Simulation summary

At the PET-OMAD-S (machine-learned potential) level, GeMg2N4Si in Pc, monoclinic shows a Hill-averaged shear modulus G_H of 92.26 GPa and an aggregate Young's modulus Y (VRH) of 232.6 GPa.

At the SevenNet-l3i5 (machine-learned potential) level, PbBiO3 in Pm-3m shows a Hill-averaged shear modulus G_H of 42.72 GPa, an aggregate Young's modulus Y (VRH) of 113.5 GPa, a C11 of 218.4 GPa, a C12 of 56.55 GPa, a C44 of 27.04 GPa and a Hill-averaged Poisson ratio of 0.329.

According to SevenNet-l3i5 (machine-learned potential), AgO8Ta3 in Pmmn, orthorhombic has a Hill-averaged shear modulus G_H of 18.67 GPa, an aggregate Young's modulus Y (VRH) of 51.35 GPa, a Hill-averaged Poisson ratio of 0.375, a polycrystalline P-wave velocity of 3.563 km/s, a v_t (polycrystal) of 1.594 km/s and a Debye temperature Θ_D from the average sound velocity of 218.7 K.

At the PET-OMAD-S (machine-learned potential) level, AlN6Sc5 in Cm, monoclinic shows a Hill-averaged shear modulus G_H of 75.98 GPa, an aggregate Young's modulus Y (VRH) of 197.8 GPa, a Hill-averaged Poisson ratio of 0.302, a polycrystalline P-wave velocity of 8.521 km/s, a v_t (polycrystal) of 4.541 km/s and a Debye temperature Θ_D from the average sound velocity of 648.9 K.

At the PET-OMAD-S (machine-learned potential) level, GePt6Si2 in P-6, hexagonal shows a Hill-averaged shear modulus G_H of 45.65 GPa, an aggregate Young's modulus Y (VRH) of 128.0 GPa, a C11 of 283.9 GPa, a C12 of 228.0 GPa, a C13 of 181.4 GPa and a C33 of 238.4 GPa.

At the MACE-MPA-0 (machine-learned potential) level, CMoN2Nb2 in P-6m2, hexagonal shows a Hill-averaged shear modulus G_H of 105.8 GPa, an aggregate Young's modulus Y (VRH) of 286.3 GPa, a C11 of 486.1 GPa, a C12 of 244.2 GPa, a C13 of 211.9 GPa and a C33 of 626.0 GPa.

According to PET-OMat-S (machine-learned potential), Ru3Ga in I4/mmm has a Hill-averaged shear modulus G_H of 66.71 GPa, an aggregate Young's modulus Y (VRH) of 182.8 GPa, a C11 of 287.6 GPa, a C12 of 242.1 GPa, a C13 of 178.8 GPa and a C33 of 340.4 GPa.

According to MACE-MPA-0 (machine-learned potential), AgCoCuIr in P3m1, trigonal has a Hill-averaged shear modulus G_H of 56.88 GPa, an aggregate Young's modulus Y (VRH) of 151.6 GPa, a C11 of 287.3 GPa, a C12 of 142.3 GPa, a C13 of 78.74 GPa and a C33 of 217.5 GPa.

According to PET-OMAD-S (machine-learned potential), In2LuN4Sc in Cm, monoclinic has a Hill-averaged shear modulus G_H of 113.8 GPa, an aggregate Young's modulus Y (VRH) of 283.6 GPa, a Hill-averaged Poisson ratio of 0.247, a polycrystalline P-wave velocity of 6.293 km/s, a v_t (polycrystal) of 3.649 km/s and a Debye temperature Θ_D from the average sound velocity of 522.5 K.

According to PET-OMat-S (machine-learned potential), Ge2Hg3K2Se8 in C2, monoclinic has a Hill-averaged shear modulus G_H of 5.53 GPa and an aggregate Young's modulus Y (VRH) of 14.71 GPa.

According to GGA-PBEsol, Al4AsP2Sb in P-42m, tetragonal has a Hill-averaged shear modulus G_H of 38.58 GPa, an aggregate Young's modulus Y (VRH) of 98.34 GPa, a C11 of 108.2 GPa, a C12 of 55.29 GPa and a C13 of 54.88 GPa.

According to AM05, rutile SnO2 in P42/mnm has a Hill-averaged shear modulus G_H of 88.56 GPa and an aggregate Young's modulus Y (VRH) of 229.3 GPa. Experiment gives it a shear modulus of 101 GPa (single crystal, Voigt-Reuss-Hill average of ultrasonic elastic constants) and a Young's modulus of 263 GPa (298 K).

According to DFT-LDA, CuAu-I ordered As2GaIn in P-4m2, tetragonal (remark: doubtful) has a Hill-averaged shear modulus G_H of 33.14 GPa, an aggregate Young's modulus Y (VRH) of 85.04 GPa, a Hill-averaged Poisson ratio of 0.283, a H_V (empirical estimate) of 5.003 GPa, a polycrystalline P-wave velocity of 4.429 km/s and a v_t (polycrystal) of 2.436 km/s.

According to GFN1-xTB (tight binding), CGe3 in P63mc, hexagonal has a Hill-averaged shear modulus G_H of 33.60 GPa, an aggregate Young's modulus Y (VRH) of 89.99 GPa, a C11 of 125.5 GPa, a C12 of 80.65 GPa, a C13 of 58.14 GPa and a C33 of 201.3 GPa.

According to SevenNet-0 (machine-learned potential), Ba3HfO9Zr2 in P4/mmm, tetragonal has a Hill-averaged shear modulus G_H of 90.72 GPa, an aggregate Young's modulus Y (VRH) of 227.8 GPa, a C11 of 292.0 GPa, a C12 of 87.29 GPa, a C13 of 87.11 GPa and a C33 of 290.9 GPa.

According to PET-OMAD-S (machine-learned potential), MoO9W2 in Cmmm, orthorhombic has a Hill-averaged shear modulus G_H of 108.0 GPa and an aggregate Young's modulus Y (VRH) of 268.2 GPa.

At the GGA-PBE level, scandium orthoarsenate (ScAsO4) in I-4, tetragonal shows a Hill-averaged shear modulus G_H of 8.07 GPa, an aggregate Young's modulus Y (VRH) of 20.14 GPa, a C11 of 30.22 GPa, a C12 of -3.56 GPa and a C13 of 9.92 GPa.

At the PET-OMat-S (machine-learned potential) level, C2Hf2N3Ti3 in R3m, rhombohedral shows a Hill-averaged shear modulus G_H of 167.2 GPa, an aggregate Young's modulus Y (VRH) of 410.6 GPa, a C11 of 476.1 GPa, a C12 of 141.0 GPa, a C13 of 142.7 GPa and a C33 of 456.9 GPa.

At the PET-MAD-S 1.6 (machine-learned potential) level, CaF3Hg in R3c, rhombohedral shows a Hill-averaged shear modulus G_H of 18.53 GPa, an aggregate Young's modulus Y (VRH) of 50.16 GPa, a C11 of 98.37 GPa, a C12 of 62.33 GPa, a C13 of 45.66 GPa and a C33 of 53.67 GPa.

At the GGA-PBEsol level, GaN4Sc3 in C2/m, monoclinic shows a Hill-averaged shear modulus G_H of 132.2 GPa, an aggregate Young's modulus Y (VRH) of 328.2 GPa, a Hill-averaged Poisson ratio of 0.242, a polycrystalline P-wave velocity of 8.803 km/s and a v_t (polycrystal) of 5.138 km/s.

At the r²SCAN level, Ba2InO6Sb in P4/mmm, tetragonal shows a Hill-averaged shear modulus G_H of 85.27 GPa, an aggregate Young's modulus Y (VRH) of 212.5 GPa, a C11 of 279.9 GPa, a C12 of 88.55 GPa and a C13 of 75.28 GPa.

At the MACE-MPA-0 (machine-learned potential) level, L10 iron palladium shows a Hill-averaged shear modulus G_H of 73.50 GPa, an aggregate Young's modulus Y (VRH) of 192.4 GPa, a C11 of 292.5 GPa, a C12 of 74.08 GPa, a C13 of 135.3 GPa and a C33 of 236.3 GPa.

According to MACE-MPA-0 (machine-learned potential), CoNi4Si10 in R-3m has a Hill-averaged shear modulus G_H of 55.77 GPa, an aggregate Young's modulus Y (VRH) of 151.1 GPa, a C11 of 255.4 GPa, a C12 of 136.8 GPa, a C13 of 127.8 GPa and a C33 of 265.6 GPa.

At the rigid-ion Morse (force field) level, GeO8SiSn2 in Pmmm, orthorhombic shows a Hill-averaged shear modulus G_H of 122.2 GPa, an aggregate Young's modulus Y (VRH) of 316.0 GPa, a Hill-averaged Poisson ratio of 0.292, a polycrystalline P-wave velocity of 8.183 km/s, a v_t (polycrystal) of 4.431 km/s and a Debye temperature Θ_D from the average sound velocity of 675.3 K.

According to MACE-MPA-0 (machine-learned potential), Mn2ZrPbO6 in R3 has a Hill-averaged shear modulus G_H of 44.48 GPa, an aggregate Young's modulus Y (VRH) of 118.6 GPa, a C11 of 211.9 GPa, a C12 of 106.7 GPa, a C13 of 70.80 GPa and a C33 of 163.8 GPa.

At the MACE-MPA-0 (machine-learned potential) level, HgSTeZn in R3m, rhombohedral shows a Hill-averaged shear modulus G_H of 12.05 GPa, an aggregate Young's modulus Y (VRH) of 32.63 GPa, a C11 of 50.33 GPa, a C12 of 26.45 GPa, a C13 of 27.41 GPa and a C33 of 81.35 GPa.

According to PET-OMat-S+D3(BJ) (machine-learned potential), scandium sesquiselenide (Sc2Se3) in R-3m, rhombohedral has a Hill-averaged shear modulus G_H of 23.66 GPa, an aggregate Young's modulus Y (VRH) of 58.99 GPa, a C11 of 97.86 GPa, a C12 of 25.25 GPa, a C13 of 16.38 GPa and a C33 of 53.94 GPa.

According to Stillinger-Weber (force field), SSe4TeZn6 in P3m1, trigonal has a Hill-averaged shear modulus G_H of 33.19 GPa, an aggregate Young's modulus Y (VRH) of 87.45 GPa, a C11 of 139.5 GPa, a C12 of 64.13 GPa, a C13 of 50.20 GPa and a C33 of 116.2 GPa.

At the SevenNet-l3i5 (machine-learned potential) level, In3AlO6 in R3 shows a Hill-averaged shear modulus G_H of 71.66 GPa, an aggregate Young's modulus Y (VRH) of 187.7 GPa, a C11 of 294.1 GPa, a C12 of 143.7 GPa, a C13 of 99.96 GPa and a C33 of 227.6 GPa.

At the PET-OMAD-S (machine-learned potential) level, rock-salt cadmium(II) telluride in Fm-3m, cubic (fixed HgTe cell) shows a Hill-averaged shear modulus G_H of 20.37 GPa, an aggregate Young's modulus Y (VRH) of 53.48 GPa, a C11 of 101.1 GPa, a C12 of 20.98 GPa, a C44 of 12.48 GPa and a Hill-averaged Poisson ratio of 0.313. Experimentally, unstrained CdTe (F-43m) has a shear modulus of 14.2 GPa and a Young's modulus of 36.5 GPa (polycrystal, 298 K, hot-pressed). Experimentally, unstrained CdTe (zincblende, F-43m) has a Poisson's ratio of 0.41.

According to PET-MAD-S 1.6 (machine-learned potential), LiScSn in F-43m, cubic has a Hill-averaged shear modulus G_H of 27.25 GPa, an aggregate Young's modulus Y (VRH) of 69.71 GPa, a C11 of 77.93 GPa, a C12 of 39.95 GPa, a C44 of 34.71 GPa and a Hill-averaged Poisson ratio of 0.279.

According to PET-MAD-S 1.6 (machine-learned potential), GeHfPt4 in P-6m2, hexagonal has a Hill-averaged shear modulus G_H of 29.71 GPa, an aggregate Young's modulus Y (VRH) of 84.46 GPa, a C11 of 247.4 GPa, a C12 of 199.5 GPa, a C13 of 114.0 GPa and a C33 of 272.6 GPa.